Task: estimate the r2SCAN+D3(BJ)-ATM result for IrRh4 [I4/m].
Answer: volume 14 Å³/atom

Q: What does r²SCAN give for LiGaS2 [I-42d]?
A: The volume is 20 Å³/atom.
In the lab, LiGaS2 (Pna21) shows a volume of 20.01 Å³/atom (diffraction).

Task: estimate the GGA-PBEsol result for Al substituting for Fe in L12 FePd3 [Pm-3m] (12.5% Al).
Answer: lattice constant a 3.829 Å, mean distance from the doped site to its 12 nearest neighbours 2.718 Å and change in volume per atom 0.112 %

Q: What does r²SCAN give for KLiRhF6(11-20) surface [P312] (film 10.5 angstroms in thickness)?
A: The electron affinity is 7.0 eV.

Task: estimate the r2SCAN+D3(BJ) result for the (010) surface of Cs2NaVO4 [P21/m] (15.3 Å film) (remark: doubtful: it includes the strain energy of another functional's geometry).
Answer: surface energy 0.5 J/m2

Q: What does rev-vdW-DF2 give for a nanosheet of FeMoO4Cl [P4/nmm] (1-layer) (remark: not the ground state)?
A: The electron affinity is 7.0 eV.

Task: estimate the HSE result for InGa3BP5(11-20) surface [R3m] (film 5.7 angstroms in thickness) (remark: doubtful: the cells may differ in a second way, such as a distortion that only some of them made, so their differences needn't come from the stated change).
Answer: ionization potential 5.3 eV

Q: What does SCAN0 give for a Se atom occupying a Br lattice site (SeBr) in NaCaClBr2 [Cmcm] (1-in-12 replacement)?
A: The computed gap between filled and empty levels is 3.406 eV, the net spin moment of the cell is 1 μB and the largest spin moment on one atom is 0.530 μB.

Task: estimate the LDA result for the neutral Yb vacancy (VYb) in cubic Laves phase YbNi2 (24 atoms per supercell) (remark: 4f moments left out).
Answer: net spin moment of the cell 0.002 μB and largest spin moment on one atom 0.000 μB

Task: estimate the SevenNet-0 (machine-learned potential) result for a neutral Al-on-P antisite (AlP) (site 5 of 7) in InGaAl5P7 [R3m] (42-site supercell, all Δμ = 0 relative to the elemental phases).
Answer: formation energy 2.5 eV

Q: What does r²SCAN give for Rh2Co3Ru [P-1] (remark: doubtful)?
A: The bulk modulus is 229 GPa.

Q: What does rVV10 give for a sheet of MoVSeTe3 [C2/m] (4 layers)?
A: The cleavage energy is 0.5 J/m2.